Compound, Space group, Method, Result, measured
Mg2Cu2BeSi, Ama2, r²SCAN, cell volume per atom 13.4 A^3/atom, -
Fe2TiO4, C2/m, r2SCAN+U, calculated lowest direct bandgap 2.60 eV, Fe2TiO4 (Fd-3m): band gap = 2.2 eV
Li4CoMn3O8, C2/m, r2SCAN+U, calculated lowest direct bandgap 1.04 eV, -
monoclinic LiNbN2, "Pc, no. 7", r²SCAN, crystal density 4.70 g cm⁻³; formation energy with respect to competing phases 66 meV per atom; cohesive energy Ec 5.47 eV per atom, -
monoclinic Ir5Sb3Te5Se2, "Cm, no. 8", r2SCAN+rVV10, magnetization M 0.00 μ_B/atom, -
orthorhombic LiCuS, "Cmme, no. 67", r2SCAN+rVV10, cell volume per atom 16.7 A^3/atom, -
cubic NiBe4Al, "F-43m, no. 216", r²SCAN, crystal density 3.74 g cm⁻³; formation energy with respect to competing phases -46 meV per atom; cohesive energy Ec 4.21 eV per atom; N(EF) 0.21 per eV per atom, -
Li3SrMnN3, R-3, r²SCAN, cell volume per atom 11.6 A^3/atom, volume = 11.82 Å³/atom (diffraction)
chalcopyrite CuInSe2, -, r²SCAN, ΔE for loss of solid elemental Se 0.88 eV per Se atom; first-stage gravimetric selenium release capacity 23.5 %, -
ReTcF8, P4/mmm, r2SCAN+rVV10, E_form -2.25 eV per atom, -
tetragonal Li5Yb2Bi2As, "I4mm, no. 107", r2SCAN+rVV10, E 72 GPa, -
triclinic Li2Zn(CO3)2, "P-1, no. 2", r²SCAN, calculated energy gap 4.85 eV, -
orthorhombic NaScSn, "Pnma, no. 62", r²SCAN, cell volume per atom 27.6 A^3/atom, -
trigonal Y2CF2, "P-3m1, no. 164", r²SCAN, crystal density 5.15 g cm⁻³; formation energy with respect to competing phases -106 meV per atom; cohesive energy Ec 6.23 eV per atom, -
rhombohedral PbHgO2, "R-3m, no. 166", r2SCAN+rVV10, cell volume per atom 20.2 A^3/atom, -
rhombohedral Ge3SbTe2, "R3m, no. 160", r2SCAN+D4, magnetization M 0.00 μ_B/atom, -
Zr2RuIn8, P4/mmm, r²SCAN, cell volume per atom 21.9 A^3/atom, -
cubic La3Au3Bi4, "I-43d, no. 220", r2SCAN+rVV10, E_form -0.95 eV per atom, -
orthorhombic Hf4OsIrGe2, "Amm2, no. 38", r²SCAN, E_form -0.76 eV per atom, -
KBiO2, C2/c, HSE, magnetization M 0.00 μ_B/atom, -
FeCo5Ge6, Cmmm, r²SCAN, E_form -0.04 eV per atom, -
tetragonal LuB2C2, "I4/mcm, no. 140", r²SCAN, magnetization M 0.00 μ_B/atom, -
orthorhombic LuO(OH), "Pnma, no. 62", HSE, calculated lowest direct bandgap 6.62 eV; crystal density 9.21 g cm⁻³, -
trigonal NaCo2Se2, "P-3m1, no. 164", r²SCAN, crystal density 5.11 g cm⁻³; formation energy with respect to competing phases 83 meV per atom; cohesive energy Ec 3.61 eV per atom; N(EF) 0.19 per eV per atom, -